Calculated properties

formula  space group  functional  remark  bulk modulus B0 [GPa]  observed
triclinic Mo4W5Ir3Pt3Al9  P1  PET-OMAD-S (machine-learned potential)  -  218  -
tetragonal Zr2PdAl2  P4/mbm  SevenNet-l3i5 (machine-learned potential)  doubtful: the cell is unstable against strain in DFT  106  -
rhombohedral CoNi3Cu3  R3m  SevenNet-0 (machine-learned potential)  -  181  -
Ge2SnSiO8  Imm2  MACE-MPA-0 (machine-learned potential)  -  211  -
monoclinic WHfTe2S2  Cm  rVV10  -  42  -
AgTlGeF6  P312  PBEsol  -  26  -
tetragonal Ca3PClI2  P4/mmm  WC  -  37  -
orthorhombic ordered BaS0.25Se0.75  Pmmm  PBEsol  -  42  -
WPt8  I4/mmm  PBEsol  -  295  -
monoclinic Cu8TiPt2  Cm  PET-OMat-S (machine-learned potential)  -  158  -
Sc5AsSe4  Immm  r2SCAN  -  88  -
orthorhombic SrCo2Ga5  Immm  MACE-MPA-0 (machine-learned potential)  -  69  -
Ti5Au2Al  I4/mmm  PBEsol  -  134  -
tetragonal Ni3PtSi4Ge4  I4/mmm  PBEsol  -  141  -
tetragonal LaRu2GeSi  I4mm  PET-MAD-S 1.6 (machine-learned potential)  -  94  -
monoclinic ordered Mg0.6Cd0.2Hg0.2Se0.2Te0.8  Cm  HSE06  -  39  -
triclinic Ca3MgNb2N6  P1  PBEsol  -  112  -
orthorhombic Zr2Co2Sn  Cmmm  PET-OMat-S (machine-learned potential)  -  114  -
tetragonal Sr4BiP2  I-42d  HSE06  -  33  -
tetragonal HfAuAg  P4/nmm  PET-OMAD-S (machine-learned potential)  -  132  -
monoclinic ordered Cs0.5K1.5MgPb  Pm  PET-OMat-S (machine-learned potential)  -  10  -
hexagonal MgYCu  P-62m  r2SCAN  -  63  -
monoclinic Bi2Te2Se  Cm  rVV10  -  32  Bi2Te2Se (alloy, R-3m): bulk modulus 38.3 GPa (synchrotron powder diffraction)
monoclinic La2Zn4Ge2CN  C2/m  PET-OMAD-S (machine-learned potential)  -  93  -